DFT results

| Compound | Space group | System | Theory | Calculated band gap [eV] | lab value |
|---|---|---|---|---|---|
| SrSi | Cmcm | - | LAK | 0.00 | - |
| Sn2STe | - | 2D sheet, strained +4% along both in-plane axes | DFT (PBE) | 0.88 | - |
| TiAl | P-6m2 | +1.6% biaxial strain in the (11-20) plane, other dimensions held | DFT (PBE) | 0.00 | unstrained TiAl (P4/mmm): band gap 0 eV (metallic, no gap) |
| Al2Ir | P4/mmm | - | DFT (LDA) | 0.00 | - |
| BaSnF4 | P21 | - | HSEsol | 5.01 | - |
| gamma-Ge3N4 | Fd-3m | +3% uniaxial strain along [001] | PW91 | 1.88 | - |
| GaInO3 | R32 | biaxially strained by -1.5% in the (11-20) plane | DFT (PBE) | 1.47 | unstrained GaInO3 (β-Ga2O3 type, C2/m): band gap 3.3 eV (approximate) |
| PtIrSi2 | P2_1/m | - | revPBE | 0.00 | - |
| defect chalcopyrite Al2CdS4 | I-4 | biaxially strained by +2% in the (110) plane, cell otherwise fixed | HSE06@PBE | 3.82 | unstrained Al2CdS4 (I-4): band gap 3.82 eV (single crystal, 295 K, transmittance and reflectance) |
| Bi3N4 | - | 2D sheet | DFT (LDA) | 0.00 | - |
| NaCl-type AlSb | - | - | PBE+D3(BJ) | 0.00 | AlSb (F-43m): band gap 1.6 eV (300 K) |
| SnCuF6 | P-1 | - | HSEsol | 4.19 | - |